Simulation summary

Experimentally, unstrained ZnSiO3 (C2/c) has a volume of 11.05 Å³/atom (diffraction). When ZnSiO3 in Imm2 (-2% biaxial strain in the (010) plane) is calculated with PET-OMat-S (machine-learned potential), the volume is 8.8 Å³ per atom.
In experiments on unstrained SnO (P4/nmm), the volume is 17.46 Å³/atom (diffraction). When SnO in #31 (-1% [001] uniaxial strain) is calculated with PBEsol+D3(BJ) (remark: doubtful: it relaxed to a cell whose proportions differ from the given one's by over 8%), the volume is 16.2 Å³ per atom.
We ran PBEsol on Hf3Zr2CN4 in Immm (+2.4% biaxial strain in the (001) plane) and found that its longest distance from Zr to its first shell of neighbours is 2.323 Å and its strain normal to the (001) plane is -1.467 %.
When Ni3RhAl4 in Im-3m is calculated with r2SCAN, the density of states within about 0.2 eV of the Fermi level is 0.526 states/eV per atom.
We ran LDA on TaMoSn<sub>2</sub>S<sub>8</sub> in #25 and found that its density of states within about 0.4 eV of the Fermi level is 0.415 states/eV per atom.
When SnGeSb<sub>4</sub>Se<sub>8</sub> in #8 (under biaxial strain of +1.5% in the (010) plane) is calculated with PBEsol, the volume is 27.6 Å³ per atom.
When TiMoC<sub>2</sub> in #166 is calculated with LAK, the density of states within about 0.2 eV of the Fermi level is 0.309 states/eV per atom and the mean Fermi velocity is 5.571 10⁵ m/s.
When TaC in #194 is calculated with WC, the density of states within about 0.2 eV of the Fermi level is 0.433 states/eV per atom and the mean Fermi velocity is 6.215 10⁵ m/s.
When Mo<sub>3</sub>Al in #71 (+4.5% shear, axes [010] and [001]) is calculated with EAM (force field), the energy relative to the unstrained cell is 7.693 meV/atom and the shear stress is 3.345 GPa.
We ran GLLB-SC on ScNbO<sub>4</sub> in #115 (at a pressure of 4 GPa) and found that its hole mass (harmonic mean over directions) is 1.597 m_e.
We ran PBEsol on Cu<sub>2</sub>GeO<sub>2</sub> in #15 and found that its density is 6.216 g/cm³, its mean distance to the nearest neighbour is 1.882 Å, its lattice constant a is 7.605 Å, its lattice constant b is 7.820 Å, its lattice constant c is 5.406 Å and its β of the conventional cell is 129.6 °.
When NaCuHfN<sub>2</sub> in #115 is calculated with PET-MAD-S 1.6 (machine-learned potential), the shear modulus (Hill average) is 27.96 GPa, the Young's modulus (Hill average) is 74.31 GPa, the elastic constant C11 is 162.8 GPa, the elastic constant C12 is 100.6 GPa, the elastic constant C13 is 24.50 GPa and the elastic constant C33 is 90.65 GPa.
When LaRhPb<sub>3</sub> in #107 is calculated with PBE, the calculated band gap is 0.00 eV.
When CdSiSe<sub>2</sub> in #187 is calculated with LDA, the lowest optical phonon at the zone centre (negative if imaginary) is 34.47 cm⁻¹.
Experimentally, Ge (4-coordinated, Fd-3m) at ambient pressure has a bulk modulus of 75 GPa. When Ge in Pm-3m (at 10 GPa) is calculated with GFN1-xTB (tight binding), the bulk modulus is 143 GPa.
When Sc<sub>2</sub>Y<sub>2</sub>AlN<sub>5</sub> in #12 is calculated with MACE-MPA-0+D3(BJ) (machine-learned potential), the shear modulus (Hill average) is 123.2 GPa, the Young's modulus (Hill average) is 302.5 GPa, the Poisson's ratio (Hill average) is 0.227, the longitudinal speed of sound in a polycrystal is 8.305 km/s, the transverse speed of sound in a polycrystal is 4.934 km/s and the elastic Debye temperature is 711.2 K.
When SrZrO<sub>3</sub> in #99 is calculated with PBEsol (remark: without LO-TO splitting), the top optical phonon is 565 cm⁻¹.
We ran LDA on Ga7N3As3Bi in R3m and found that its energy of formation is -0.12 eV per atom.
When Mn<sub>9</sub>FeGa<sub>16</sub> in #160 is calculated with PBE, the volume is 14.5 Å³ per atom.
We ran PBE+U on Eu<sub>5</sub>Au<sub>2</sub>Bi in #140 and found that its calculated gap between filled and empty bands at the mesh's k-points, which can be wider than the band gap (0 if under 0.1 eV) is 0.00 eV.
We ran HSE06 on B2NP in P3m1 and found that its calculated band gap is 1.00 eV.
In experiments on unstrained NbAs (I41md), the volume is 17.39 Å³/atom (diffraction). We ran PBEsol on NbAs in #109 (under biaxial strain of -1.2% in the (001) plane) and found that its volume is 17.0 Å³ per atom.
We ran PBE+D3(BJ) on HfZrSe4 in C2/m and found that its volume is 24.3 Å³ per atom.
We ran PBEsol on CaCdZnSb<sub>2</sub> in #156 (under biaxial strain of -2% in the (0001) plane) and found that its volume is 25.7 Å³ per atom.